DFT results

Formula & Space group & Case & Functional & Remark & Result & observed \\
\hline
intermetallic TaTiCo$_{3}$Cu & No. 160 & - & r2SCAN+rVV10 & doubtful: the cells may be in different spin or electronic states, so their differences needn't come from the stated change & density of states within about 0.2 eV of the Fermi level 1.119 states/eV per atom & - \\
CaPt2ZnGe & P4/nmm & - & AM05 & - & density of states within about 0.2 eV of the Fermi level 0.488 states/eV per atom & - \\
intermetallic CrCo & No. 187 & - & hybrid DFT (HSE06) & - & density of states within about 0.2 eV of the Fermi level 0.684 states/eV per atom; mean Fermi velocity 5.996 10⁵ m/s; energy relative to the P4/mmm structure 186.2 meV/atom & - \\
platinum zinc phosphide (Pt$_{5}$ZnP) & No. 123 & external pressure of 5 GPa & revTPSS & - & density of states within about 0.2 eV of the Fermi level 0.434 states/eV per atom & - \\
intermetallic Ti$_{5}$Cd$_{3}$ & No. 65 & - & DFT (PBEsol) & - & density of states within about 0.2 eV of the Fermi level 1.241 states/eV per atom; shear modulus (Hill average) 46.07 GPa; Young's modulus (Hill average) 121.2 GPa; Poisson's ratio (Hill average) 0.315; longitudinal speed of sound in a polycrystal 5.004 km/s; transverse speed of sound in a polycrystal 2.598 km/s & - \\
β-dichromium nitride & - & -2.4% [0001] uniaxial strain, lateral dimensions fixed & DFT (PBEsol) & - & density of states within about 0.2 eV of the Fermi level 0.978 states/eV per atom; energy relative to the unstrained cell 8.122 meV/atom; uniaxial stress, positive in tension -11.36 GPa & - \\
zirconium tungsten carbide (Zr$_{4}$WC$_{4}$) & No. 87 & - & LDA (VWN) & - & density of states within about 0.2 eV of the Fermi level 0.417 states/eV per atom & - \\
Ag2Cu3CoSn2 & Pm & - & MS1 & - & density of states within about 0.2 eV of the Fermi level 0.473 states/eV per atom & - \\
InAl$_{3}$NSb$_{3}$ & No. 160 & - & DFT (r2SCAN) & - & density of states within about 0.2 eV of the Fermi level 0.102 states/eV per atom & - \\
intermetallic ScRhSnAl$_{4}$ & No. 123 & under biaxial strain of +1% in the (100) plane, other dimensions fixed & r2SCAN+SOC & - & density of states within about 0.2 eV of the Fermi level 0.306 states/eV per atom & - \\
intermetallic CdHfRh$_{4}$Zn$_{2}$ & No. 123 & - & LAK & - & density of states within about 0.2 eV of the Fermi level 0.339 states/eV per atom & - \\
AgSbTe2 & Cmmm & - & OFR2 & - & density of states within about 0.2 eV of the Fermi level 0.407 states/eV per atom; mean Fermi velocity 7.718 10⁵ m/s & - \\
L12 Fe$_{3}$Ga & - & - & DFT (r2SCAN) & - & density of states within about 0.2 eV of the Fermi level 0.388 states/eV per atom; mean Fermi velocity 3.610 10⁵ m/s; spin polarisation near the Fermi level -42.90 %; largest spin moment on one atom 2.586 μB & Fe3Ga (Fm-3m): ordered moment 1.7 μB (for Fe) \\
intermetallic Ni$_{2}$Co$_{3}$Pd$_{2}$ & No. 12 & - & HSE12s & - & density of states within about 0.2 eV of the Fermi level 0.307 states/eV per atom; spin polarisation near the Fermi level -35.73 %; largest spin moment on one atom 2.556 μB & - \\
copper cobalt titanium selenide (Cu$_{2}$CoTiSe$_{4}$) & No. 121 & - & vdW-DF-cx & - & density of states within about 0.2 eV of the Fermi level 0.484 states/eV per atom; spin polarisation near the Fermi level -89.58 %; largest spin moment on one atom 2.065 μB & - \\
Mg2ZrRu4Ge & P4/mmm & - & hybrid DFT (HSE06) & - & density of states within about 0.2 eV of the Fermi level 0.611 states/eV per atom; shear modulus (Hill average) 85.39 GPa; Young's modulus (Hill average) 221.5 GPa; elastic constant C11 290.3 GPa; elastic constant C12 122.5 GPa; elastic constant C13 129.3 GPa & - \\
iron silicide (Fe$_{3}$Si$_{2}$) & No. 166 & under biaxial strain of -2.25% in the (0001) plane, other dimensions fixed & DFT (PBEsol) & - & density of states within about 0.2 eV of the Fermi level 0.730 states/eV per atom; spin polarisation near the Fermi level -45.42 %; largest spin moment on one atom 1.527 μB; mean in-plane stress, positive in tension -14.00 GPa & - \\
iridium platinum palladium silicide (IrPt$_{2}$PdSi$_{4}$) & No. 6 & under biaxial strain of +2% in the (010) plane & WC & - & density of states within about 0.2 eV of the Fermi level 0.231 states/eV per atom & - \\
TiPo & P63/mmc & - & DFT (r2SCAN) & - & density of states within about 0.2 eV of the Fermi level 0.781 states/eV per atom; mean Fermi velocity 2.029 10⁵ m/s & - \\
intermetallic Co$_{3}$Pt$_{2}$ & No. 164 & - & PBEsol+SOC & - & density of states within about 0.2 eV of the Fermi level 0.968 states/eV per atom; largest spin moment on one atom 1.812 μB; largest orbital moment on one atom, in size 0.098 μB & - \\
intermetallic ScPt$_{5}$Sn$_{2}$ & No. 139 & - & DFT (r2SCAN) & - & density of states within about 0.2 eV of the Fermi level 0.408 states/eV per atom & - \\
KPrS2 & R-3m & - & vdW-DF2 & doubtful: the cells may be in different spin or electronic states, so their differences needn't come from the stated change & density of states within about 0.2 eV of the Fermi level 1.633 states/eV per atom; mean Fermi velocity 0.491 10⁵ m/s & - \\
Ni$_{2}$Ge (dinickel germanide) & No. 129 & under biaxial strain of +2% in the (001) plane & DFT (PBEsol) & - & density of states within about 0.2 eV of the Fermi level 0.301 states/eV per atom; energy relative to the unstrained cell 7.872 meV/atom; mean in-plane stress, positive in tension 5.104 GPa & - \\
intermetallic Nb$_{3}$Ni$_{2}$ & No. 194 & under +1.12% shear between [11$\bar{2}$0] and [0001] & DFT (PBEsol) & - & density of states within about 0.2 eV of the Fermi level 1.258 states/eV per atom; energy relative to the unstrained cell 0.466 meV/atom; shear stress 0.818 GPa & - \\
intermetallic LaAgAuGa$_{2}$ & No. 129 & - & PBEsol+SOC & - & density of states within about 0.2 eV of the Fermi level 0.578 states/eV per atom & - \\
barium bismuth oxide (Ba$_{3}$BiO) & No. 221 & under biaxial strain of +2% in the (111) plane, other dimensions fixed & hybrid DFT (HSE06) & - & density of states within about 0.2 eV of the Fermi level 0.507 states/eV per atom & - \\
intermetallic ZrCuGa & No. 194 & - & revTPSS & - & density of states within about 0.2 eV of the Fermi level 0.772 states/eV per atom & - \\
intermetallic Nb$_{2}$Ti$_{3}$Mo$_{4}$ & No. 164 & - & TASK & - & density of states within about 0.2 eV of the Fermi level 0.954 states/eV per atom & - \\
titanium bismuth oxide (TiBiO$_{3}$) & No. 221 & - & DFT (r2SCAN) & - & density of states within about 0.2 eV of the Fermi level 0.502 states/eV per atom & - \\
Zr$_{2}$C (dizirconium carbide) & No. 164 & - & TPSS & - & density of states within about 0.2 eV of the Fermi level 0.704 states/eV per atom; mean Fermi velocity 2.900 10⁵ m/s & - \\
intermetallic Ti$_{3}$Mo$_{4}$ & No. 139 & under biaxial strain of +1.6% in the (001) plane, other dimensions fixed & HSEsol & - & density of states within about 0.2 eV of the Fermi level 0.730 states/eV per atom; energy relative to the unstrained cell 11.42 meV/atom; mean in-plane stress, positive in tension 7.222 GPa & - \\
hafnium tantalum carbide (Hf$_{4}$TaC$_{5}$) & No. 87 & - & DFT (PBEsol) & - & density of states within about 0.2 eV of the Fermi level 0.186 states/eV per atom & - \\